DFT results

AM05 gives HfCoGe2Si2 (space group R3m) (-3% biaxial strain in the (11-20) plane) a V/N of 15.4 Å^3/atom.
DFT-PBEsol gives antifluorite Li2Te (space group Fm-3m) a V/N of 22.3 Å^3/atom. Measurements on it find a volume of 22.93 Å³/atom (diffraction).
GFN1-xTB (tight binding) predicts that Ga3InO6 (space group R3) has a Voigt–Reuss–Hill shear modulus of 21.43 GPa, an aggregate Young's modulus Y (VRH) of 60.74 GPa, a second-order elastic constant C11 of 213.1 GPa, a second-order elastic constant C12 of 109.3 GPa, a second-order elastic constant C13 of 72.02 GPa and a second-order elastic constant C33 of 181.0 GPa.
RPBE predicts that SnGe (space group P63mc) (remark: doubtful) has a DOS near EF (about ±0.2 eV) of 0.034 states/eV per atom.
DFT-r2SCAN gives gamma-magnesium dihydride (started as Pca21) (remark: without LO-TO splitting) a highest-frequency Γ mode without LO–TO splitting of 1493 1/cm.
DFT-r2SCAN predicts that dialuminum triselenide (space group R3) has a V/N of 25.0 Å^3/atom. As measured, Al2Se3 (Cc) has a volume of 24.63 Å³/atom (diffraction).
DFT (LDA) predicts that titanium (space group Fm-3m) (+3% biaxial strain in the (110) plane, other dimensions held) has a DOS near EF (about ±0.2 eV) of 1.883 states/eV per atom and an average band velocity magnitude at EF of 3.161 10⁵ m/s.
DFT-PBE gives YScAlN3 (space group P3m1) (-0.8% uniaxial strain along [1-100]) a lattice parameter a of 3.193 Å, a lattice constant c of 7.780 Å, a ρ_calc of 4.877 g cm⁻³, an average nearest-neighbor distance of 2.210 Å, a shortest Y nearest-neighbour distance of 2.354 Å and a longest Y bond length in the first coordination shell of 2.364 Å.
PBE+D3(BJ) predicts that BiSbSe3 (space group C2/m) has a V/N of 26.8 Å^3/atom.
DFT-PBEsol predicts that MoCSi (space group I4mm) (-0.8% biaxial strain in the (001) plane) (remark: without LO-TO splitting) has a highest-frequency Γ mode without LO–TO splitting of 482 1/cm.
DFT-PBEsol gives Nb4Zn3Al6Si3 (space group Pmm2) (+1% biaxial strain in the (010) plane) a DOS near EF (about ±0.4 eV) of 0.282 states/eV per atom, an energy relative to the unstrained structure of 2.151 meV atom⁻¹ and a mean in-plane stress σ∥ (positive = tensile) of 2.391 GPa.
LAK gives Heusler MnRh2Sn (space group Fm-3m) a calculated E_gap of 0.00 eV.
DFT-PBE gives Ge2SnTiO6 (space group P4/mmm) a ρ_calc of 5.396 g cm⁻³, an average nearest-neighbor distance of 2.108 Å, a lattice parameter a of 3.984 Å, a lattice constant c of 7.906 Å and an avg. NN distance at the Ge site (12 neighbors) of 2.811 Å.
DFT-PBE gives Fe2Ni4GeSi (space group P4/mmm) (+2% biaxial strain in the (001) plane) a net magnetization of 0.74 Bohr magnetons per atom.
PET-OMat-S (machine-learned potential) gives moganite (silicon(IV) oxide) (space group C2/c) (+1% uniaxial strain along [001]) a V/N of 13.8 Å^3/atom. In the lab, unstrained SiO2 (C2/c) shows a volume of 12.67 Å³/atom (298 K, diffraction).
DFT (LDA) predicts that Ti2SiGe (space group Pmmm) (+1.6% uniaxial strain along [100]) has a calculated E_gap of 0.00 eV.
DFT-PBE gives a two-dimensional (2D) nanosheet of Hf3Se5Te (-1.6% uniaxial strain along a shortest lattice vector) an E_vac − E_CBM of 4.88 eV.
DFT-PBEsol gives LaYTa2O8 (space group C2) a CBM effective mass of 1.33 m0.
DFT-PBEsol predicts that PbFe2SnO6 (space group R3) (-1.6% uniaxial strain along [0001]) has a largest on-site spin moment of 3.662 Bohr magnetons, an energy relative to the unstrained structure of 1.515 meV atom⁻¹ and an axial stress under uniaxial loading (tensile positive) of -2.296 GPa.
PET-OMat-S (machine-learned potential) predicts that Ir4GeSi3 (space group Pm) has a K0 of 198 GPa.
DFT (LDA) predicts that Si2CGe (space group Cm) (+2.4% uniaxial strain along [100]) has a V/N of 14.7 Å^3/atom.
PBEsol+D3(BJ) predicts that KLaZr2O6 (space group I-42m) has a V/N of 13.4 Å^3/atom.
MACE-MPA-0 (machine-learned potential) predicts that SnGe3Si2N8 (space group Pm) (-0.5% uniaxial strain along [100]) has an energy relative to the unstrained structure of 0.164 meV atom⁻¹ and an axial stress under uniaxial loading (tensile positive) of -0.846 GPa.
PET-OMAD-S (machine-learned potential) predicts that Mg4SeTe3 (space group Cm) (-1.5% biaxial strain in the (001) plane) has a V/N of 31.0 Å^3/atom.
DFT-PBEsol predicts that TiNb (space group Pm-3m) has a DOS near EF (about ±0.4 eV) of 1.746 states/eV per atom and an energy relative to the ordered Cmmm structure of 40.85 meV atom⁻¹.
PET-OMat-S (machine-learned potential) predicts that CaTaTe3 (space group P63/mmc) has a V/N of 30.1 Å^3/atom.
vdW-DF predicts that CoCu (space group P-6m2) has a calculated E_gap of 0.00 eV.
DFT-PBE predicts that Ni2GeSi (space group Pmm2) has a formation energy of -0.30 eV atom⁻¹.
DFT-r2SCAN gives 211 MAX phase Ta2AlC a formation energy of -0.61 eV atom⁻¹.
HSE06@PBE gives MgCd2S3 (space group Pmn21) a calculated lowest direct bandgap of 2.525 eV.
rVV10 gives AlB5N4Sb2 (space group P3m1) a formation energy of 0.40 eV atom⁻¹.
DFT-PBE predicts that zinc silicon nitride (space group P3m1) has a V/N of 10.8 Å^3/atom.